First-principles data

We ran HSE06 on c-BN (+4.5% shear, axes [110] and [001]) and found that its calculated minimum direct band gap is 9.614 eV. In the lab, BN (hexagonal (layered), P63/mmc) shows a smallest direct gap of 6.42 eV (film, 300 K, photocurrent excitation spectroscopy).
We ran HSE06 on chalcopyrite Ga2PAs (I-42d) and found that its calculated minimum direct band gap is 2.064 eV. In experiments on GaP0.5As0.5 (alloy, F-43m), the smallest direct gap is 2.04 eV (polycrystal, 1e+17 carriers per cm³, 300 K, electroreflectance).
We ran PBEsol+D3(BJ) on CNH6F (R3m) (+1% (0001) biaxial strain) and found that its calculated minimum direct band gap is 6.771 eV.
We ran revPBE0 on SrCuYSe3 (P2_1/m) (in the SrCuBiSe3 lattice) and found that its calculated minimum direct band gap is 2.325 eV.
When Na2LaYSe4 (P2/m) is calculated with HSE06, the calculated minimum direct band gap is 2.841 eV.
When InGa3Al2N6 (Cm) is calculated with HSE06, the calculated minimum direct band gap is 2.820 eV.
We ran LDA on NbPtGa (F-43m) and found that its calculated minimum direct band gap is 0.456 eV.
We ran GW (G₀W₀@r2SCAN) on HfZr2TiO8 (P-42m) (+1% (100) biaxial strain) and found that its calculated minimum direct band gap is 5.334 eV.